rev-vdW-DF2 gives Ti2SrBaO6 in P4/mmm, tetragonal (at 6 GPa) a computed energy gap of 1.8 eV. Experiment gives Ba0.5Sr0.5TiO3 (alloy, Pm-3m) an optical gap of 3.96 eV (film).

DFT (PBE) predicts that HfSiC2 in R3m, rhombohedral (under biaxial strain of -1% in the (0001) plane) has a computed energy gap of 1.2 eV.

DFT (PBEsol) predicts that AgBSi in P63/mmc, hexagonal has a computed energy gap of 0.0 eV.

HSE06 hybrid DFT predicts that NbScLi4N4 in P2/m, monoclinic (-3% uniaxial strain parallel to [100]) has a computed energy gap of 2.0 eV.

HSEsol predicts that TiCaO3 in R3m, rhombohedral has a computed energy gap of 3.8 eV. Experiment gives TiCaO3 (perovskite, Pnma) a band gap of 3.5 eV (approximate).

HSE06@PBE gives MgPbSSe in P3m1, trigonal a computed energy gap of 1.6 eV.

r2SCAN meta-GGA gives CaMg2Sb2 in P-3m1 a computed energy gap of 1.2 eV.

HSE06 hybrid DFT gives PtHf3S8 in R-3m, rhombohedral a computed energy gap of 1.3 eV.

DFT (PBEsol) gives ordered Ge0.25Si0.75O2 in P3, trigonal (-1.5% equibiaxial strain in (0001), other strain components zero) a computed energy gap of 5.1 eV.

HSE06@PBE predicts that PbZnSSe in P3m1 (+3% uniaxial strain along [0001], other dimensions held) has a computed energy gap of 1.1 eV.

HSE03 predicts that TiZrBa2O6 in P4mm, tetragonal (+2% uniaxial strain parallel to [100]) has a computed energy gap of 3.7 eV. Experiment gives unstrained TiZrBa2O6 (alloy, Pm-3m) a band gap of 3.3 eV (diffuse reflectance).

rSCAN gives Sn3Se2Te in P-3m1, trigonal (under biaxial strain of +1.5% in the (0001) plane) a computed energy gap of 0.0 eV.